Computed values

crystal	space group	case	method	remark	result	lab value
PVO₄	Cmmm	fixed PNbO₄ cell	PBEsol	doubtful	max. atomic spin moment ms 0.960 μ_B	unstrained PVO4 (Cmcm): ordered moment 0.8 μB (for V, 2 K, neutron powder diffraction)
Mn2SiO4	Fd-3m	-	MS2	not the ground state	max. atomic spin moment ms 4.517 μ_B	Mn2SiO4 (tephroite, Pnma): ordered moment 4.33 μB (single crystal, for Mn, 20 K, M2 site, antiferromagnetic component, in applied magnetic field, polarized neutron diffraction)
FeTl₃F₆	Fm3̄m	-	r2SCAN	-	max. atomic spin moment ms 4.260 μ_B	-
rutile FeF₂	P4₂/mnm	+2% axial strain in the [100] direction	WC	-	max. atomic spin moment ms 3.486 μ_B; energy relative to the unstrained structure 0.421 meV/atom; σ (uniaxial, tension positive) 0.838 GPa	unstrained FeF2 (P42/mnm): ordered moment 4 μB (for Fe, 23 K)